First-principles data

Calculations on a nanosheet of TaS₂ (bilayer, 180° twist, S on top of S) with DFT-LDA yield a WF of 6.27 eV.

With PBEsol+D3(BJ), we obtain for zinc-blende GaN [F-43m] a directionally averaged hole effective mass (harmonic mean) of 0.357 m₀. Measurements on GaN (P63mc) find a hole mass of 0.6 m_e (density-of-states).

Calculations on a sheet of BiSbSeTe2 (two layers, turned 180°, Te over Se) with MACE-MPA-0+D3(BJ) (machine-learned potential) yield a bilayer E_bind per unit area of 0.252 J/m^2.

With MACE-MPA-0 (machine-learned potential), we obtain for ZrHfCN [P4/mmm] a volume per atom of 12.2 A^3/atom.

Calculations on SnCuAg₂ [Pm, No. 6] with GGA-PBEsol yield an E_form of 0.01 eV per atom.

Calculations on La2MnCoSi2 [P-4m2] with GGA-PBE (remark: doubtful: the average over energy may be far from the value at the Fermi level itself, and can even change the other way) yield a near-Fermi-level density of states (DOS, window half-width ≈ 0.4 eV) of 0.839 states/eV per atom.

Calculations on Mg₃CdSe₂S₂ [Pm, No. 6] (superlattice with a 2 + 2 repeat) with GGA-PBEsol yield a directionally averaged hole effective mass (harmonic mean) of 0.626 m₀.

With r2SCAN meta-GGA, we obtain for A15 Nb₃Ge (remark: doubtful) a near-Fermi-level density of states (DOS, window half-width ≈ 0.4 eV) of 0.993 states/eV per atom.

Calculations on AlYSi [Cmcm, No. 63] with PET-OMAD-S (machine-learned potential) yield a volume per atom of 19.1 A^3/atom. Experimentally, AlYSi (Cmcm) has a volume of 19.57 Å³/atom (diffraction).

Calculations on Pb₂Cd₂SSeTe₂ [Pm, No. 6] (superlattice with a 1 + 1 repeat) with MACE-MPA-0 (machine-learned potential) yield a volume per atom of 32.9 A^3/atom.

With GGA-PBE, we obtain for Ga₂Al₂PAs₂Sb [Amm2, No. 38] (superlattice with a 1 + 1 repeat) a volume per atom of 24.5 A^3/atom.

Calculations on PtMnSe₂ [Pmma, No. 51] with HSE06 hybrid DFT yield a largest single-site spin moment (m_max) of 4.142 μ_B.

Calculations on TiSrO₃ [P4mm, No. 99] with mBJ yield a theoretical electronic band gap of 2.81 eV. Measurements on TiSrO3 (perovskite) find a band gap of 3.2 eV (approximate value).

With DFT-LDA, we obtain for GaInP₂ [Pmc2₁, No. 26] (superlattice with a 1 + 1 repeat) an electron effective mass of 0.09 m₀. Measurements on GaInP2 (alloy, F-43m) find an electron mass of 0.092 m_e (film, optically detected cyclotron resonance).

Calculations on Mo₂S₂TeSe [R3m, No. 160] (superlattice with a 2 + 2 repeat) with PET-OMat-S+D3(BJ) (machine-learned potential) yield a bulk elastic modulus of 58 GPa.

With MACE-MPA-0 (machine-learned potential), we obtain for CoNi3Al4Si4 [P21/m] (4 + 4 superlattice) an E_form of -0.45 eV per atom.

With GW (G0W0@PBE), we obtain for RbCsSe [P4/nmm, No. 129] (superlattice with a 1 + 1 repeat) a theoretical electronic band gap of 3.28 eV.

With DFT-LDA, we obtain for a nanosheet of PtSSe (bilayer, 180° twist, Se on top of Se) a theoretical direct gap Eg,dir of 1.148 eV.

With GGA-PBE, we obtain for Co2GeSi [P21/m] a near-Fermi-level density of states (DOS, window half-width ≈ 0.4 eV) of 0.598 states/eV per atom, a spin polarization near the Fermi level of -13.42 % and a largest single-site spin moment (m_max) of 0.384 μ_B.

With GGA-PBEsol, we obtain for TiNbSr₂O₆ [P4/mmm, No. 123] a volume per atom of 12.4 A^3/atom.

Calculations on a nanosheet of WSSe (2L, θ = 180°, S atop Se) with PBE+D3(BJ) yield a unit-cell parameter a of 3.219 Å, a mean nearest-neighbour (NN) spacing of 2.454 Å, a vertical distance between the top and bottom atoms of 10.07 Å and a center-to-center interlayer distance of 6.807 Å.

With WC, we obtain for WVO4 [Pnc2] a near-Fermi-level density of states (DOS, window half-width ≈ 0.4 eV) of 0.546 states/eV per atom, a spin polarization near the Fermi level of 40.23 % and a largest single-site spin moment (m_max) of 1.570 μ_B.

With MACE-MPA-0 (machine-learned potential), we obtain for PbAl₂CaSi [P3m1, No. 156] a volume per atom of 24.3 A^3/atom.

Calculations on a nanosheet of GaInS₂ (bilayer, 180° twist, S above a hollow site) with PET-MAD-S 1.6+D3(BJ) (machine-learned potential) yield a bilayer E_bind per unit area of 0.292 J/m^2.